Task: estimate the r²SCAN result for C15 NbCr2 in Fd-3m.
Answer: energy of formation 0.1 eV/atom
In experiments on it, the formation enthalpy is -8.701 kJ/mol (drop solution calorimetry).

Task: estimate the rev-vdW-DF2 result for a neutral Al vacancy (next to 6 Al, 4 Cu and 1 Pt) in Pt2Ni2Cu2Al9 in P-3m1 (45-atom cell).
Answer: density of states within about 0.4 eV of the Fermi level 0.244 states/eV per atom

Task: estimate the r²SCAN result for MnRuCoGa in F-43m, no. 216.
Answer: volume 12 Å³/atom

Q: What does vdW-DF-C09 give for Ta2W3S10 in Cm, no. 8?
A: The density of states within about 0.4 eV of the Fermi level is 0.335 states/eV per atom.